First-principles data

Pt2SnSe3 (P-3m1) | r2SCAN meta-GGA | average Bader charge of Pt -0.14 e | average Bader charge of Sn 0.88 e | average Bader charge of Se -0.20 e
trigonal Sn2FeBa3O9 (P-3m1, #164) | r²SCAN+U | average volume per atom 13.6 Å3/atom
orthorhombic GaLaBa2S5 (Cmc21, #36) | r²SCAN+rVV10 | energy offset between the first and second valence bands 0.00 eV
tetragonal Sn2CuY (P4/nmm, #129) | r2SCAN meta-GGA | bulk modulus K 70 GPa
monoclinic UPb2Li3S6 (C2/m, #12) | r2SCAN meta-GGA | average volume per atom 22.5 Å3/atom
triclinic C11H9F3N2O3 (P-1, #2) | HSE06 hybrid DFT | calculated minimum direct energy gap 3.71 eV | calculated band gap including spin-orbit coupling 3.60 eV
monoclinic PaCa2Na3S6 (C2/m, #12) | r²SCAN shifted to the HSE06 gap | threshold energy for direct absorption of 1 per micrometer 3.53 eV | calculated onset–gap separation (E_onset − E_gap) 0.07 eV | threshold energy for direct absorption of 10 per micrometer 3.83 eV | linear absorption coefficient (direct transitions, 589 nm) 0.00 per μm | limiting efficiency of a 0.5-micrometre-thick solar cell based on the direct absorption spectrum 0.9 %
BaAu4Ga4 (P42/nmc) | r2SCAN meta-GGA | CIE L* 85 | CIELAB red-green coordinate a* -1 | b* (CIELAB color) 2 | colour coordinate C* (CIELAB) 2
monoclinic Bi4ScY2La (P2/m, #10) | r²SCAN+rVV10 | real part of the dielectric constant at a wavelength of 633 nm 9.1 | imaginary part of the dielectric function at 633 nm 14
SrCuIn (C2/m) | r2SCAN meta-GGA | imaginary part of the interband dielectric function at 0.5 eV 55 | imaginary part of the interband dielectric function at 0.75 eV 48 | imaginary part of the interband dielectric function at 1 eV 38 | imaginary part of the interband dielectric function at 1.25 eV 32 | imaginary part of the interband dielectric function at 1.5 eV 19 | imaginary part of the interband dielectric function at 2 eV 13
monoclinic Zn11NiLa (C2/m, #12) | r2SCAN meta-GGA | electron occupation of the 5d subshell per lanthanum atom 3.5 | occupied La 5d band center relative to the Fermi level -2.15 eV | electron occupation of the 4f subshell per lanthanum atom 0.2 | occupied La 4f band center relative to the Fermi level -1.88 eV | electron occupation of the 3d subshell per nickel atom 9.1 | occupied Ni 3d band center relative to the Fermi level -1.72 eV
cubic Ni3B7O13I boracite | r²SCAN+U | average volume per atom 9.1 Å3/atom; vs measured: volume = 9.04 Å³/atom (diffraction)